DFT results

With DFT (r2SCAN), we obtain for a (10-10) slab of Ti6SnSb2 in P-62m (slab thickness = 12.4 Å) an average nearest-neighbor distance of 2.752 angstrom, a vertical distance between the film's topmost and bottommost nuclei of 10.60 angstrom and a shortest interatomic distance of 2.654 angstrom.

Calculations on Y4SbBi3 in P2/c with SCAN+rVV10 yield a DOS near EF (about ±0.4 eV) of 0.140 states/eV per atom.

With HISS, we obtain for CoC4N2H8O4 in C2/m a maximum site-projected spin moment of 2.731 μB.

With DFT (r2SCAN), we obtain for AlB2-type MnB2 a unit-cell edge length a of 3.005 angstrom and a c of 3.022 angstrom. When it is measured, a = 3.008 Å (C32).

With r²SCAN+rVV10, we obtain for a neutral native Zr interstitial (Zr(i)) in Zr4NbN4 in I4/m (36-atom cell, chemical potentials of the pure elements) (remark: doubtful: it includes the strain energy of another functional's geometry) an E_form of 8.33 eV.

With r²SCAN+D3(BJ), we obtain for a nanosheet of YInSe3 in P3m1 (2L) an average nearest-neighbor distance of 2.636 angstrom, a vertical distance between the top and bottom atoms of 16.58 angstrom and an average spacing between adjacent layers of 9.832 angstrom.

With TM, we obtain for Rh8AlGa7 in R3 (remark: doubtful: it includes the strain energy of another functional's geometry) a mixing enthalpy with respect to P213 RhAl and P213 RhGa of 0.127 meV per atom.

With DFT (PBEsol), we obtain for a (110) slab of SrNiSi in P213 (slab thickness = 8.8 Å) a specific surface energy of 1.13 J m⁻².

With AM05, we obtain for Au at the Nb position (Au(Nb)) (site 2 of 2) in NbIr in Pmma (1 out of 12) a DOS near EF (about ±0.4 eV) of 0.774 states/eV per atom.

Calculations on Cu at the Fe position (Cu(Fe)) (next to 8 Fe) in Fe5Co3 in R-3m (1 out of 20) with AM05 yield a DOS near EF (about ±0.4 eV) of 0.739 states/eV per atom, a spin polarisation in the vicinity of the Fermi level of -52.76 %, a total magnetic moment per cell of 71.6 μB and a maximum site-projected spin moment of 2.728 μB.

With hybrid DFT (HSE06), we obtain for a (100) slab of ScMnSi in P4/nmm (slab thickness = 7.5 Å) (remark: doubtful: it includes the strain energy of another functional's geometry) a specific surface energy of 1.73 J m⁻².

Calculations on the (100) surface of CoPt2Ni in I4/mmm (5.7 Å film) with DFT (r2SCAN) yield a DOS near EF (about ±0.2 eV) of 0.741 states/eV per atom, a spin polarisation in the vicinity of the Fermi level of -58.51 % and a maximum site-projected spin moment of 2.298 μB.

With r²SCAN+D3(BJ), we obtain for Sb at the Al position (Sb(Al)) (6-fold site) in Cu2Al3 in P-3m1 (1 out of 18) (remark: doubtful: it includes the strain energy of another functional's geometry) a ΔE_sub of 1.94 eV.

Calculations on the (0001) surface of YBiO3 in R-3 (9.8 Å film) with DFT (PBEsol) yield a calculated energy band gap of 2.62 eV. Experimentally, YBiO3 (defective fluorite-type cubic, Fm-3m) has a smallest direct gap of 3.6 eV (film, spectroscopic ellipsometry and optical transmission).

With DFT (r2SCAN), we obtain for Ba2AgCu in R3m a DOS near EF (about ±0.4 eV) of 0.747 states/eV per atom.

Calculations on a (100) slab of Cs2CdGeTe4 in I-42m (slab thickness = 13.5 Å) with hybrid DFT (HSE06) yield a specific surface energy of 0.15 J m⁻².

With vdW-DF3-opt2, we obtain for In3As2P in Cmc21 (remark: doubtful: it includes the strain energy of another functional's geometry) a mixing enthalpy with respect to P63mc InP and P63mc InAs of 2.398 meV per atom.

With PET-MAD-S 1.6 (machine-learned potential), we obtain for Be at the Pb position (Be(Pb)) (site 2 of 2) in Pb3O4 in Pbam (1 out of 12) a ΔE_sub of -1.74 eV.

Calculations on a (010) slab of W4Ni3 in Cm (slab thickness = 6.6 Å) with DFT (r2SCAN) (remark: doubtful: the cell's symmetry or starting geometry may have kept it from a lower structure) yield an E_vac − EF of 4.31 eV.

With DFT (PBEsol), we obtain for a neutral vacant Ir site (Va(Ir)) (next to 8 Al and 2 Cu) in Ir2PtCuAl8 in P422 (simulation box of 24 atoms) a DOS near EF (about ±0.4 eV) of 0.404 states/eV per atom.

Calculations on Ti8Si2C3N in Cm with PET-OMAD-S (machine-learned potential) yield an atomic volume of 12.3 Å³/atom.

With hybrid DFT (HSE06), we obtain for Sn3Si2GeN8 in Cm a calculated energy band gap of 2.47 eV.

With hybrid DFT (HSE06), we obtain for TaRhAl2 in P4/mmm (remark: doubtful) a ⟨vF⟩ of 6.348 10⁵ m/s.

With DFT (PBEsol), we obtain for P at the Se position (P(Se)) (site 3 of 3) in In6GaTe4Se3 in Cm (1 out of 9) a DOS near EF (about ±0.4 eV) of 0.398 states/eV per atom.

With r²SCAN+rVV10+SOC, we obtain for a neutral vacant Pb site (Va(Pb)) (site 3 of 3) in Pb6S5Se in P-3m1 (simulation box of 36 atoms) a calculated maximum bandgap in the neighbourhood of the Fermi energy of 0.281 eV and a calculated energy of the lowest unoccupied state relative to the highest occupied state of 0.000 eV.

Calculations on Ru7Ge2Si5 in P4/mmm with DFT (r2SCAN) yield a DOS near EF (about ±0.4 eV) of 0.160 states/eV per atom.

With r²SCAN0, we obtain for P substituting for Se (site 2 of 2) in Ba5SSe4 in Immm (1 in 20) (remark: doubtful) a calculated maximum bandgap in the neighbourhood of the Fermi energy of 2.378 eV.

Calculations on Pd at the Ir position (Pd(Ir)) in ZrIr2Zn in Fm-3m (1 out of 16) with DFT-LDA (remark: doubtful: it includes the strain energy of another functional's geometry) yield a ΔE_sub of 0.12 eV.

Calculations on a (010) slab of PuNiC2 in Amm2 (slab thickness = 4.5 Å) with DFT (PBEsol) yield a net spin moment of 1.40 μB/atom.

Calculations on a (110) surface slab of TiNiGe (~8 Å thick, indexed on the ordered crystal's axes) with optB88-vdW yield an ionization potential of 3.97 eV.

With hybrid DFT (HSE06), we obtain for a neutral Pb interstitial in Zr5Pb3Se in P63/mcm (36-atom cell) a DOS near EF (about ±0.4 eV) of 0.378 states/eV per atom.

With rev-vdW-DF2, we obtain for ZnAlPS in R3m a calculated maximum bandgap in the neighbourhood of the Fermi energy of 2.006 eV and a calculated energy of the lowest unoccupied state relative to the highest occupied state of 2.006 eV.